Computed values

LDA run on ordered In0.5Ga0.5As (space group #156) (remark: without LO-TO splitting) finished: highest zone-center phonon = 255 cm⁻¹
MACE-MPA-0+D3(BJ) (machine-learned potential) run on KGdSeTe (space group R3m) (remark: without LO-TO splitting) finished: highest zone-center phonon = 156 cm⁻¹
GGA-PBE run on AlB2-type TiB2 (space group P6/mmm) (remark: without LO-TO splitting) finished: highest zone-center phonon = 881 cm⁻¹
PET-OMat-S (machine-learned potential) run on LuPtGa2 (space group #123) (remark: without LO-TO splitting) finished: highest zone-center phonon = 186 cm⁻¹
MACE-MPA-0 (machine-learned potential) run on ZrVN2 (space group #123) (remark: not the ground state; without LO-TO splitting) finished: highest zone-center phonon = 481 cm⁻¹
SevenNet-0 (machine-learned potential) run on Zn2SnGeO6 (space group #146) (remark: without LO-TO splitting) finished: highest zone-center phonon = 680 cm⁻¹
SevenNet-0 (machine-learned potential) run on Mg2Hg2SeTe3 (space group #25) (remark: without LO-TO splitting) finished: highest zone-center phonon = 237 cm⁻¹
PET-OMAD-S (machine-learned potential) run on zincblende CdTe (space group #216), biaxial ε∥ = +2.4%, (001) plane (remark: without LO-TO splitting) finished: highest zone-center phonon = 140 cm⁻¹; vs experiment: unstrained CdTe (F-43m): highest zone-centre phonon = 141 cm⁻¹ (Raman scattering)
PET-OMat-S (machine-learned potential) run on LiScCoH5 (space group #129) (remark: without LO-TO splitting) finished: highest zone-center phonon = 1777 cm⁻¹
GGA-PBEsol run on CdSnO3 (space group R32), -1.5% biaxial strain in the (0001) plane (remark: without LO-TO splitting) finished: highest zone-center phonon = 629 cm⁻¹
RPBE run on cubic GaSb, same cell size and shape as AlSb (remark: without LO-TO splitting) finished: highest zone-center phonon = 204 cm⁻¹; vs experiment: GaSb (F-43m): highest zone-centre phonon = 226 cm⁻¹ (by Raman scattering, on a bulk sample)
GGA-PBEsol run on rocksalt AgF (space group #225) (remark: without LO-TO splitting) finished: highest zone-center phonon = 191 cm⁻¹; vs experiment: zone-centre TO phonon = 5.1 THz (NaCl structure)
PET-OMat-S (machine-learned potential) run on hexagonal close-packed Rh, +0.8% axial strain in the [11-20] direction (remark: without LO-TO splitting) finished: highest zone-center phonon = 245 cm⁻¹
MACE-MPA-0 (machine-learned potential) run on YGa2N3 (space group P-3m1) (remark: without LO-TO splitting) finished: highest zone-center phonon = 551 cm⁻¹
SevenNet-0 (machine-learned potential) run on AuAlAsBr (space group #160) (remark: without LO-TO splitting) finished: highest zone-center phonon = 303 cm⁻¹
GGA-PBEsol run on Ti3SiO8 (space group #65) (remark: without LO-TO splitting) finished: highest zone-center phonon = 820 cm⁻¹
MACE-MPA-0 (machine-learned potential) run on Ni3Cu3Al2 (space group #166) (remark: without LO-TO splitting) finished: highest zone-center phonon = 304 cm⁻¹
r²SCAN run on NaCl-type BaS (remark: without LO-TO splitting) finished: highest zone-center phonon = 146 cm⁻¹; vs experiment: highest zone-centre phonon = 150 cm⁻¹ (infrared reflection TO mode)
GGA-PBE run on BiSbO4 (space group Cmmm) (remark: without LO-TO splitting) finished: highest zone-center phonon = 664 cm⁻¹; vs experiment: BiSbO4 (C2/c): highest zone-centre phonon = 783 cm⁻¹ (powder, Raman)
PET-OMAD-S (machine-learned potential) run on ScGa2AlN4 (space group #6) (remark: without LO-TO splitting) finished: highest zone-center phonon = 730 cm⁻¹
GGA-PBE run on zincblende AlAs (space group #216), +2.4% axial strain in the [001] direction (remark: without LO-TO splitting) finished: highest zone-center phonon = 344 cm⁻¹; vs experiment: unstrained AlAs (zinc blende, F-43m): highest zone-centre phonon = 363 cm⁻¹ (Raman)
EAM (force field) run on AlTaCo6 (space group P4/mmm) (remark: without LO-TO splitting) finished: highest zone-center phonon = 324 cm⁻¹
PBE+D3 run on Ca3NAs (space group Pm-3m) (remark: without LO-TO splitting) finished: highest zone-center phonon = 363 cm⁻¹
r²SCAN+rVV10 run on Se (space group #152), (0001) in-plane biaxial strain of +3%, no out-of-plane cell relaxation (remark: without LO-TO splitting) finished: highest zone-center phonon = 239 cm⁻¹; vs experiment: unstrained Se (P3221): highest zone-centre phonon = 237 cm⁻¹ (Raman-active A1 mode)